Calculated properties

Compound	Symmetry	System	Method	Result	measured
hexagonal diamond Si	P63/mmc	-	DFT-PBEsol	calculated density 2.326 g/cm³; avg. NN distance r$_{NN}$ 2.348 Å; unit-cell parameter a 3.826 Å; cell parameter along the c axis 6.326 Å; smallest separation between any silicon atom and another atom 2.348 Å	a = 3.8, c = 6.28 Å (δ-Si, α-La type, decompressed from β-Si); Si (phase not stated): density = 2.33 g/cm³ (p+ diffused layer)
Ru2CoPtSi8	R3m	-	DFT-PBEsol	calculated density 6.528 g/cm³; avg. NN distance r$_{NN}$ 2.372 Å; unit-cell parameter a 3.802 Å; cell parameter along the c axis 41.51 Å; average of the 8 shortest interatomic distances from the Pt site 2.497 Å	-
YInAl$_{2}$N$_{4}$	Pmmm, orthorhombic	-	DFT-PBEsol	calculated density 5.772 g/cm³; avg. NN distance r$_{NN}$ 2.220 Å; unit-cell parameter a 3.180 Å; b 4.528 Å; cell parameter along the c axis 6.268 Å; average of the 6 shortest interatomic distances from the In site 2.222 Å	-
Ge$_{3}$P$_{4}$	P31c, trigonal	-	DFT-PBEsol	calculated density 3.813 g/cm³; avg. NN distance r$_{NN}$ 2.338 Å; unit-cell parameter a 9.839 Å; cell parameter along the c axis 7.102 Å; first-shell ⟨d⟩ at the P site 2.471 Å	-
barium disulfide (BaS$_{2}$)	Cmcm, orthorhombic	-	DFT-PBEsol	calculated density 3.634 g/cm³; avg. NN distance r$_{NN}$ 2.472 Å; unit-cell parameter a 5.316 Å; b 11.55 Å; cell parameter along the c axis 5.997 Å; first-shell ⟨d⟩ at the S site 2.119 Å	BaS2 (YbS2 type, C2/c): density = 3.84 g/cm³ (single crystal, X-ray density, X-ray diffraction)
TiSi$_{3}$O$_{8}$	Immm, orthorhombic	-	DFT-r2SCAN	calculated density 4.251 g/cm³; avg. NN distance r$_{NN}$ 1.784 Å; unit-cell parameter a 5.516 Å; b 6.011 Å; cell parameter along the c axis 6.128 Å; average of the 6 shortest interatomic distances from the Ti site 1.917 Å	-
rhenium ditelluride (ReTe$_{2}$)	Pa$\bar{3}$, cubic	-	rVV10	calculated density 9.993 g/cm³; avg. NN distance r$_{NN}$ 2.741 Å; unit-cell parameter a 6.645 Å; smallest separation between any rhenium atom and another atom 2.741 Å	ReTe2 (orthorhombic, Pbca): density = 9.712 g/cm³ (X-ray density)
TiNiP2S6	C2	-	rev-vdW-DF2	calculated density 3.146 g/cm³; avg. NN distance r$_{NN}$ 2.111 Å; unit-cell parameter a 5.632 Å; b 10.72 Å; cell parameter along the c axis 6.533 Å; β (conventional cell) 105.1 °	-
PbSrGe$_{2}$O$_{6}$	P4/mmm, tetragonal	-	DFT-PBE	calculated density 7.647 g/cm³; avg. NN distance r$_{NN}$ 2.092 Å; unit-cell parameter a 3.875 Å; cell parameter along the c axis 7.751 Å; average of the 12 shortest interatomic distances from the Pb site 2.762 Å	-
rhombohedral diantimony triselenide	R$\bar{3}$m, rhombohedral	-	PBE+D3(BJ)	calculated density 6.072 g/cm³; avg. NN distance r$_{NN}$ 2.836 Å; unit-cell parameter a 4.024 Å; cell parameter along the c axis 28.11 Å; average of the 6 shortest interatomic distances from the Sb site 2.889 Å	Sb2Se3 (R-3m): a = 4.02 Å (film, 15 nm, RHEED); Sb2Se3 (orthorhombic, Pnma): density = 5.81 g/cm³ (298 K)
NaYO2	I41/amd	-	DFT-PBE	calculated density 4.313 g/cm³; avg. NN distance r$_{NN}$ 2.299 Å; unit-cell parameter a 4.623 Å; cell parameter along the c axis 10.37 Å; average of the 6 shortest interatomic distances from the Y site 2.317 Å	-
YLuO$_{3}$	R32, rhombohedral	-	DFT-PBE	calculated density 7.194 g/cm³; avg. NN distance r$_{NN}$ 2.224 Å; unit-cell parameter a 5.746 Å; cell parameter along the c axis 15.11 Å; average of the 6 shortest interatomic distances from the Y site 2.300 Å	-
PtSi	P63mc	-	DFT-PBE	calculated density 9.480 g/cm³; avg. NN distance r$_{NN}$ 2.344 Å; unit-cell parameter a 3.593 Å; cell parameter along the c axis 6.993 Å; smallest separation between any platinum atom and another atom 2.344 Å	PtSi (MnP type, Pnma): density = 12.394 g/cm³ (X-ray density)
ordered Hf$_{0.25}$Zr$_{0.75}$N	Pm$\bar{3}$m, cubic	-	DFT-PBEsol	calculated density 9.028 g/cm³; avg. NN distance r$_{NN}$ 2.269 Å; unit-cell parameter a 4.538 Å; average of the 6 shortest interatomic distances from the Zr site 2.269 Å	-
ordered Si$_{0.6}$Ge$_{0.4}$	R$\bar{3}$m, rhombohedral	-	rVV10	calculated density 4.259 g/cm³; avg. NN distance r$_{NN}$ 2.797 Å; unit-cell parameter a 2.922 Å; cell parameter along the c axis 36.30 Å; average of the 12 shortest interatomic distances from the Si site 2.909 Å	-
ScInAlN$_{3}$	Cm, monoclinic	ordered, space group Cm, 57% unlike pairs	DFT-PBE	calculated density 4.691 g/cm³; avg. NN distance r$_{NN}$ 1.988 Å	-